crystal & symmetry & functional & enthalpy of formation [eV atom⁻¹] & experiment \\
\hline
trigonal Tb2NCl2 & #164 & r2SCAN+D4 & -2.33 & - \\
kyanite (Al2SiO5) & - & r2SCAN+rVV10 & -3.26 & formation enthalpy = -2594 kJ/mol (kyanite, 298 K) \\
rhombohedral K3Cu3P2 & #166 & DFT (r2SCAN) & -0.42 & - \\
tetragonal In2SiSe & #122 & r2SCANh & -0.29 & - \\
tetragonal Mg5Ag3 & #140 & DFT (r2SCAN) & -0.16 & - \\
rhombohedral Fe5Nb(PO4)6 & #146 & r2SCAN+U & -2.31 & - \\
Y2Ge & P-62m & r2SCAN+rVV10 & -0.81 & - \\
fluorite-type radium fluoride & - & DFT (r2SCAN) & -4.07 & - \\
cubic barium lutetium tantalate & #225 & DFT (r2SCAN) & -3.49 & - \\
CrB-type nickel monoboride & - & DFT (r2SCAN) & -0.24 & formation enthalpy = -46.4 kJ/mol (orthorhombic, 298 K) \\
wurtzite zinc sulfide & - & HSEsol & -0.97 & ZnS (F-43m): formation enthalpy = -206 kJ/mol (298 K, thermochemical tables) \\
orthorhombic LaCu4Al & #65 & DFT (r2SCAN) & -0.28 & - \\
Y6Tl2C & Fm-3m & DFT (r2SCAN) & -0.46 & - \\
monoclinic Na2Mg2O3 & #14 & DFT (r2SCAN) & -2.23 & - \\
Ag2AsS2 & Pc & r2SCAN+rVV10 & -0.15 & - \\
tetragonal TaNb4C5 & #87 & DFT (r2SCAN) & -0.65 & - \\
tetragonal Hf2GeSb3 & #115 & DFT (r2SCAN) & -0.49 & - \\
orthorhombic KLi2As & #59 & r2SCAN+rVV10 & -0.71 & - \\
orthorhombic BaPt2In5 & #71 & DFT (r2SCAN) & -0.67 & - \\
PtAu3 & P4/mmm & DFT (r2SCAN) & 0.02 & - \\
orthorhombic YSbSe3 & #62 & r2SCAN+rVV10 & -1.21 & - \\
Mn2Pd5Cu & Cmmm & DFT (r2SCAN) & -0.36 & - \\
orthorhombic Ag5Al3 & #38 & DFT (r2SCAN) & -0.04 & - \\
SrZnOSe & P63mc & DFT (r2SCAN) & -2.01 & - \\